When Sc₃SiB₄ (Pmmm) is calculated with r2SCAN, the bulk modulus is 160 GPa.
When Cu₂Ga (R3m) is calculated with PBEsol, the bulk modulus is 141 GPa.
We ran r2SCAN on ReSb₅O₁₂(SO₄)₄ (P1̄) and found that its bulk modulus is 32 GPa.
We ran r2SCAN on CuNbF8 (P2/c) and found that its bulk modulus is 18 GPa.
When NaTl₂Cd(PO₄)₃ (C2/c) is calculated with r²SCAN+rVV10, the bulk modulus is 75 GPa.
We ran r2SCAN on TcPt₄ (R3̄m) and found that its bulk modulus is 281 GPa.
We ran r²SCAN+rVV10 on TiSnO₃ (P6₃22) and found that its bulk modulus is 44 GPa. Measurements on TiSnO3 (R-3) find a bulk modulus of 23 GPa (synchrotron powder diffraction in a diamond anvil cell to 19 GPa).
We ran r²SCAN+rVV10 on BaPtAl (R3̄m) and found that its bulk modulus is 22 GPa.
When FeW₄(N₃)₂₃NF (P1) is calculated with r²SCAN+rVV10, the bulk modulus is 13 GPa.
We ran r2SCAN on Ca₃MgHfSi₃O₁₂ (Ia3̄) and found that its bulk modulus is 143 GPa.
We ran r2SCAN on KIrO2 (P63/mmc) and found that its bulk modulus is 134 GPa.
When AgMg2ZnGaTe5 (C2221) is calculated with r²SCAN+rVV10, the bulk modulus is 45 GPa.
When LuGe2 (Cmcm) is calculated with r2SCAN, the bulk modulus is 81 GPa.
We ran r2SCAN on Co₂SiP (P2₁/c) and found that its bulk modulus is 212 GPa.
When GdCuO3 (R-3c) is calculated with r²SCAN+U, the bulk modulus is 186 GPa.
When SrCa₂GeS₄ (P2₁/c) is calculated with r2SCAN, the bulk modulus is 46 GPa.
When NaNb₉C₆S₆ (P3̄1m) is calculated with r2SCAN, the bulk modulus is 81 GPa.
When Zr2Fe3Ni (Pmma) is calculated with r2SCAN, the bulk modulus is 140 GPa.
When Na₁₇CaMg₁₈RhBi₁₇ (Cm) is calculated with r²SCAN+rVV10, the bulk modulus is 28 GPa.
When NaLa₅S₈ (I4̄) is calculated with r²SCAN+rVV10, the bulk modulus is 71 GPa.
When Mg₂HgSe₃ (Cc) is calculated with r²SCAN+rVV10, the bulk modulus is 51 GPa.
We ran PBEsol on MgHfPd (P4/nmm) and found that its bulk modulus is 91 GPa.
When TiSiSb (P4/nmm) is calculated with r2SCAN, the bulk modulus is 117 GPa.
When Zr7Nb6N15 (C2/m) is calculated with r2SCAN, the bulk modulus is 230 GPa.